First-principles data

Experimentally, undoped MgSiN2 (wurtzite-type superstructure, orthorhombic, Pna21) has a band gap of 5.6 eV (powder, X-ray absorption and emission spectroscopy). DD-PBE0 gives Cd(Mg) in orthorhombic magnesium silicon nitride (Pna21, orthorhombic) (1 in 8) a calculated largest Eg near the Fermi energy of 5.556 eV and a calculated energy gap between occupied and unoccupied states of 5.556 eV.

GGA-PBEsol predicts that neutral V(Rb) (10-fold site) in Rb2As3 (Fmmm, orthorhombic) (30-atom cell) (remark: doubtful) has a total magnetization of the cell of 0.276 Bohr magnetons and a largest atomic spin magnetic moment of 0.021 Bohr magnetons.

OFR2 gives La2AsTe (R-3m) an average DOS within approximately ±0.4 eV of the Fermi level of 0.452 states/eV per atom.

optB86b-vdW predicts that Y4ScAs5 (I4/m) has an average DOS within approximately ±0.4 eV of the Fermi level of 0.126 states/eV per atom.